{"formula": "SBr", "sg": "Aea2", "case": "at a pressure of 4 GPa", "xc": "r²SCAN+D3(BJ)", "calculated E_g [eV]": 1.69}
{"formula": "CsKPtH2", "sg": "R3m", "xc": "TM", "calculated E_g [eV]": 2.23}
{"formula": "CsAgLi2Sn2S4", "sg": "Cm", "xc": "PBE0", "calculated E_g [eV]": 2.82}
{"formula": "Cs2KNaOAt2", "sg": "Immm", "xc": "r²SCAN+rVV10", "calculated E_g [eV]": 1.62}
{"formula": "NbMoVCrC2", "sg": "P4mm", "xc": "HSE06", "calculated E_g [eV]": 0.00}
{"formula": "GaBrI2", "sg": "C2/m", "case": "at a pressure of 3 GPa", "xc": "HISS+SOC", "calculated E_g [eV]": 3.37}
{"formula": "RbAgSiF6", "sg": "P312", "xc": "r2SCAN", "calculated E_g [eV]": 3.85}
{"formula": "potassium thallium sulfide (KTlS2)", "sg": "I4/mcm", "xc": "PBEsol", "calculated E_g [eV]": 1.40}
{"formula": "InAl3BP5", "sg": "R3m", "xc": "HSE12", "calculated E_g [eV]": 1.31}
{"formula": "Cs3F2Br", "sg": "P-3m1", "case": "-4.5% biaxial strain in the (10-10) plane", "xc": "r2SCAN", "calculated E_g [eV]": 4.98}
{"formula": "fluorite cadmium fluoride", "sg": "Fm-3m", "case": "-2.25% strain applied along the [111] axis", "xc": "evGW@r²SCAN", "calculated E_g [eV]": 6.94, "observed": "unstrained CdF2 (Fm-3m): band gap = 7.8 eV (an indirect gap, at an unstated temperature)"}
{"formula": "K3GaP2O8", "sg": "C2/m", "xc": "HSE06", "calculated E_g [eV]": 6.31}
{"formula": "zirconium ruthenium germanide (ZrRu2Ge)", "sg": "P4/mmm", "xc": "r2SCAN", "calculated E_g [eV]": 0.00}
{"formula": "CuGaSeTe", "sg": "I212121", "xc": "HSE06", "calculated E_g [eV]": 1.22, "observed": "CuGaSeTe (I-42d): band gap = 1.5 eV (film, optical transmittance and reflectance)"}
{"formula": "ordered Sc0.5Al0.5N", "sg": "R3m", "xc": "PBEsol", "calculated E_g [eV]": 2.93}
{"formula": "lanthanum yttrium vanadium oxide (LaYV2O8)", "sg": "I-4m2", "case": "at a pressure of 9 GPa", "xc": "r2SCAN", "calculated E_g [eV]": 3.38}